{"formula": "Y2InS", "sg": "R-3m", "xc": "r2SCAN meta-GGA", "crystallographic density D_x [g/cc]": 5.381, "mean NN distance [Å]": 2.859, "a [Å]": 3.848, "c-axis lattice parameter [Å]": 23.43, "average Y-site bond length (3 nearest neighbors) [Å]": 2.749}
{"formula": "MgInCu4", "sg": "#216", "expt.": "a = 7.059 Å (X-ray diffraction)", "xc": "r2SCAN meta-GGA", "crystallographic density D_x [g/cc]": 7.669, "mean NN distance [Å]": 2.608, "a [Å]": 6.984, "average In-site bond length (16 nearest neighbors) [Å]": 2.928}
{"formula": "CaLaNO", "sg": "#160", "xc": "r2SCAN meta-GGA", "crystallographic density D_x [g/cc]": 5.240, "mean NN distance [Å]": 2.476, "a [Å]": 3.627, "c-axis lattice parameter [Å]": 17.43, "average Ca-site bond length (6 nearest neighbors) [Å]": 2.554}
{"formula": "ScGaWO6", "sg": "#163", "xc": "HSE06 hybrid DFT", "crystallographic density D_x [g/cc]": 6.748, "mean NN distance [Å]": 1.943, "a [Å]": 5.099, "c-axis lattice parameter [Å]": 8.621, "average distance from Ga to its 6 nearest neighbors [Å]": 2.031}
{"formula": "Zr3Sc3Ru2Au4", "sg": "#139", "xc": "GGA-PBEsol", "crystallographic density D_x [g/cc]": 10.63, "mean NN distance [Å]": 2.845, "a [Å]": 4.613, "c-axis lattice parameter [Å]": 20.54, "average Au-site bond length (8 nearest neighbors) [Å]": 2.916}
{"formula": "PdTe2Se3", "sg": "#6", "xc": "r2SCAN meta-GGA", "crystallographic density D_x [g/cc]": 6.463, "mean NN distance [Å]": 2.603, "a [Å]": 4.944, "unit cell dimension b [Å]": 3.954, "c-axis lattice parameter [Å]": 7.869, "β (conventional cell) [deg]": 91.03}
{"formula": "Ca2GaSn", "sg": "#123", "xc": "r2SCAN meta-GGA", "crystallographic density D_x [g/cc]": 4.199, "mean NN distance [Å]": 3.256, "a [Å]": 5.270, "c-axis lattice parameter [Å]": 3.824, "average Ga-site bond length (8 nearest neighbors) [Å]": 3.256}
{"formula": "ZnIn2SiO6", "sg": "#146", "xc": "r2SCAN meta-GGA", "crystallographic density D_x [g/cc]": 6.548, "mean NN distance [Å]": 1.890, "a [Å]": 5.195, "c-axis lattice parameter [Å]": 13.64, "average Si-site bond length (6 nearest neighbors) [Å]": 1.819}
{"formula": "Hf2SnPtSe8", "sg": "#156", "xc": "r2SCAN+rVV10", "crystallographic density D_x [g/cc]": 7.332, "mean NN distance [Å]": 2.639, "a [Å]": 3.757, "c-axis lattice parameter [Å]": 24.13, "average Se-site bond length (3 nearest neighbors) [Å]": 2.639}
{"formula": "M'-LuTaO4", "expt.": "a = 5.237, b = 5.424, c = 5.058 Å (M'-type fergusonite, P2/a, ceramic, P2/a setting, powder XRD, on the paper's own axes); LuTaO4 (phase not stated): density 9.75 g/cm³", "xc": "r2SCAN meta-GGA", "crystallographic density D_x [g/cc]": 9.720, "mean NN distance [Å]": 1.972, "a [Å]": 5.068, "unit cell dimension b [Å]": 5.422, "c-axis lattice parameter [Å]": 5.251, "β (conventional cell) [deg]": 96.14}
{"formula": "ZrV2N", "sg": "#129", "xc": "r2SCAN meta-GGA", "crystallographic density D_x [g/cc]": 6.603, "mean NN distance [Å]": 2.211, "a [Å]": 3.205, "c-axis lattice parameter [Å]": 10.14, "average Zr-site bond length (5 nearest neighbors) [Å]": 2.269}
{"formula": "Mo2RhAl", "sg": "Pmmm", "xc": "r2SCAN meta-GGA", "crystallographic density D_x [g/cc]": 9.078, "mean NN distance [Å]": 2.534, "a [Å]": 2.723, "unit cell dimension b [Å]": 4.221, "c-axis lattice parameter [Å]": 5.120, "average Al-site bond length (12 nearest neighbors) [Å]": 2.752}
{"formula": "InGa3N2As2", "sg": "#160", "xc": "r2SCAN meta-GGA", "crystallographic density D_x [g/cc]": 5.832, "mean NN distance [Å]": 2.168, "a [Å]": 3.638, "c-axis lattice parameter [Å]": 37.41, "average N-site bond length (4 nearest neighbors) [Å]": 2.134}
{"formula": "CGe2Si5", "sg": "Pmm2", "xc": "r2SCAN meta-GGA", "crystallographic density D_x [g/cc]": 3.459, "mean NN distance [Å]": 2.235, "a [Å]": 3.680, "unit cell dimension b [Å]": 3.688, "c-axis lattice parameter [Å]": 10.53, "average C-site bond length (4 nearest neighbors) [Å]": 2.088}
{"formula": "BaSr2O3", "sg": "#164", "xc": "r2SCAN meta-GGA", "crystallographic density D_x [g/cc]": 5.383, "mean NN distance [Å]": 2.629, "a [Å]": 3.735, "c-axis lattice parameter [Å]": 9.205, "average O-site bond length (6 nearest neighbors) [Å]": 2.648}
{"formula": "CaF2", "sg": "#225", "case": "+0.75% uniaxial strain along [110]", "expt.": "unstrained CaF2 (fluorite, Fm-3m): density 3.2 g/cm³ (specific gravity)", "xc": "r2SCAN meta-GGA", "crystallographic density D_x [g/cc]": 3.213, "mean NN distance [Å]": 2.351, "smallest first-neighbour distance of calcium [Å]": 2.351, "longest Ca–neighbour distance in the first coordination sphere [Å]": 2.364, "average strain perpendicular to the loading direction [%]": -0.228}